{"formula": "Li2F", "sg": "P-3m1", "case": "uniaxially strained by -1.6% along [11-20]", "xc": "DFT (PBEsol)", "lattice constant a [Å]": 2.852, "lattice constant c [Å]": 5.020, "density [g/cm³]": 1.560, "mean distance to the nearest neighbour [Å]": 2.002, "shortest distance from Li to its first shell of neighbours [Å]": 2.002, "longest distance from Li to its first shell of neighbours [Å]": 2.030}
{"formula": "rock-salt CdS", "sg": "Fm-3m", "case": "started as rocksalt", "xc": "PBE+D3(BJ)", "volume [Å³ per atom]": 20.0, "experiment": "CdS (F-43m): volume 24.81 Å³/atom (diffraction)"}
{"formula": "Ca2ZrPbO6", "sg": "P4/mmm", "xc": "SevenNet-l3i5 (machine-learned potential)", "remark": "without LO-TO splitting", "highest zone-center phonon frequency [cm⁻¹]": 769}
{"formula": "Zn4Te3S", "sg": "Cc", "case": "ordered, space group P1, 42% unlike pairs", "xc": "HSE06 hybrid DFT", "remark": "doubtful: it includes the strain energy of another functional's geometry", "energy relative to the Cm order [meV/atom]": -3.477}
{"formula": "FePt2", "sg": "I4/mmm", "case": "in the unit cell of FeNi2", "xc": "DFT (PBE)", "remark": "without LO-TO splitting", "highest zone-center phonon frequency [cm⁻¹]": 409}
{"formula": "lanthanum indate", "sg": "R-3c", "case": "uniaxially strained by -2% along [0001]", "xc": "MACE-MPA-0 (machine-learned potential)", "energy relative to the unstrained cell [meV/atom]": 2.748, "uniaxial stress, positive in tension [GPa]": -3.081}
{"formula": "calcium metavanadate", "sg": "C2/m", "xc": "CHGNet 0.3.0 (machine-learned potential)", "volume [Å³ per atom]": 16.0}
{"formula": "zinc-blende beryllium selenide", "xc": "GW (G0W0 from PBE)", "calculated band gap [eV]": 3.77, "experiment": "band gap 4.2 eV"}
{"formula": "AuZn3", "sg": "P-6m2", "xc": "MACE-MPA-0 (machine-learned potential)", "formation energy [eV per atom]": -0.07, "experiment": "AuZn3 (Pm-3n): formation enthalpy -93.8 kJ/mol (298 K)"}
{"formula": "Hg2TeS", "sg": "Fmmm", "case": "P = 4 GPa", "xc": "PET-OMat-S (machine-learned potential)", "volume [Å³ per atom]": 24.5}
{"formula": "FeNi2O4", "sg": "Fd-3m", "case": "+1.5% (001) biaxial strain", "xc": "WC", "remark": "doubtful", "volume [Å³ per atom]": 9.2}
{"formula": "Nb2ZrO6", "sg": "Immm", "xc": "DFT (PBE)", "calculated band gap [eV]": 0.00}